DFT-PBEsol gives Cu₃Ru₅ (Amm2, No. 38) (remark: without LO-TO splitting) a top zone-centre optical mode of 255 cm^-1.
Experimentally, TeO2 (P41212) has a highest zone-centre phonon of 786 cm⁻¹ (at 85 K, by Raman scattering, on a single crystal). DFT-r2SCAN predicts that TeO2 (Fdd2) (+1.5% shear strain between [100] and [010]) (remark: without LO-TO splitting) has a top zone-centre optical mode of 763 cm^-1.
DFT-r2SCAN gives BaHfLa₂O₆ (R3, No. 146) (remark: without LO-TO splitting) a top zone-centre optical mode of 612 cm^-1.
PET-MAD-S 1.6+D3(BJ) (machine-learned potential) predicts that Cr₂S₃Se (P3m1, No. 156) (remark: without LO-TO splitting) has a top zone-centre optical mode of 505 cm^-1.
DFT-r2SCAN predicts that CuTe₂Y (R3m, No. 160) (remark: without LO-TO splitting) has a top zone-centre optical mode of 225 cm^-1.
CHGNet 0.3.0 (machine-learned potential) gives CdS₂Sn (C2/m, No. 12) (+2.4% (001) biaxial strain) (remark: without LO-TO splitting) a top zone-centre optical mode of 206 cm^-1.
PET-OMAD-S (machine-learned potential) gives TaZn2Al (P4/mmm) (remark: without LO-TO splitting) a top zone-centre optical mode of 325 cm^-1.
r²SCAN+rVV10 predicts that AsCoS₄ (C2/m, No. 12) (remark: without LO-TO splitting) has a top zone-centre optical mode of 393 cm^-1.
DFT-r2SCAN predicts that H₅NaRb₄ (R3̄m, No. 166) (remark: without LO-TO splitting) has a top zone-centre optical mode of 795 cm^-1.
PET-OMat-S (machine-learned potential) gives rock salt CTa (remark: without LO-TO splitting) a top zone-centre optical mode of 519 cm^-1.
PET-MAD-S 1.6 (machine-learned potential) predicts that FrK4Br5 (Immm) (remark: without LO-TO splitting) has a top zone-centre optical mode of 133 cm^-1.
DFT-PBEsol gives Ag₂S₃Si (Cc, No. 9) (remark: without LO-TO splitting) a top zone-centre optical mode of 561 cm^-1.
PET-MAD-S 1.6 (machine-learned potential) predicts that Be₄HgS₅ (R3m, No. 160) (remark: without LO-TO splitting) has a top zone-centre optical mode of 653 cm^-1.
PET-MAD-S 1.6 (machine-learned potential) predicts that Cd₂PbSe₄Zn (Pm, No. 6) (remark: without LO-TO splitting) has a top zone-centre optical mode of 210 cm^-1.
DFT-HSE06 gives γ-CuTi (P4/nmm, No. 129) (+2.4% (100) biaxial strain) (remark: without LO-TO splitting) a top zone-centre optical mode of 309 cm^-1.
DFT-PBEsol predicts that Al₂AsIn₂P₃ (R3m, No. 160) (ε = +2% along [0001], all other strain components zero) (remark: without LO-TO splitting) has a top zone-centre optical mode of 421 cm^-1.
DFT-PBEsol predicts that BaNi₄Si₄Sr₃ (I4mm, No. 107) ((100)-plane biaxial strain: +2.25%, cell clamped out of plane) (remark: without LO-TO splitting) has a top zone-centre optical mode of 352 cm^-1.
DFT-PBEsol predicts that Nb4Ti2Mo3 (P-3m1) (remark: without LO-TO splitting) has a top zone-centre optical mode of 250 cm^-1.
DFT-r2SCAN predicts that PbNb2O6 (C2/m) (remark: without LO-TO splitting) has a top zone-centre optical mode of 834 cm^-1.
DFT-PBEsol gives L12 Fe3Ga (Pm-3m) (remark: without LO-TO splitting) a top zone-centre optical mode of 301 cm^-1.
DFT-r2SCAN gives Al₄As₂PSb (I4̄2m, No. 121) (uniaxially strained by +2% along [100]) (remark: without LO-TO splitting) a top zone-centre optical mode of 406 cm^-1.
DFT-HSE06 gives CaNi₃Sc₂ (P4/mmm, No. 123) (remark: without LO-TO splitting) a top zone-centre optical mode of 248 cm^-1.
Stillinger-Weber (force field) predicts that Hg₄STe₃ (Cm, No. 8) (remark: without LO-TO splitting) has a top zone-centre optical mode of 322 cm^-1.
DFT-PBEsol predicts that As₂Ga₄NSb (I4̄, No. 82) (remark: without LO-TO splitting) has a top zone-centre optical mode of 506 cm^-1.
DFT-HSE06 predicts that As3AlN3Sb (Cm) (remark: without LO-TO splitting) has a top zone-centre optical mode of 795 cm^-1.
Experimentally, CNb (Fm-3m) has a zone-centre TO phonon of 17 THz (zone-centre optical mode, TO and LO not distinguished). BEEF-vdW predicts that B1 CNb (remark: without LO-TO splitting) has a top zone-centre optical mode of 512 cm^-1.
DFT-PBEsol gives CuRhTa₄ (Cmmm, No. 65) (remark: without LO-TO splitting) a top zone-centre optical mode of 179 cm^-1.
PET-OMat-S (machine-learned potential) gives CdZnPbO4 (Imma) (remark: without LO-TO splitting) a top zone-centre optical mode of 512 cm^-1.
DFT-r2SCAN predicts that In3Ga2As4Sb (R3m) (-1% biaxial strain in the (0001) plane) (remark: without LO-TO splitting) has a top zone-centre optical mode of 252 cm^-1.
PET-OMAD-S (machine-learned potential) gives B₄HfSc (P6/mmm, No. 191) (remark: without LO-TO splitting) a top zone-centre optical mode of 784 cm^-1.
DFT-r2SCAN predicts that RhCo5 (P4/mmm) (remark: without LO-TO splitting) has a top zone-centre optical mode of 271 cm^-1.
r²SCAN+D3(BJ)-ATM gives AgTaO3 (C2/m) (remark: without LO-TO splitting) a top zone-centre optical mode of 931 cm^-1.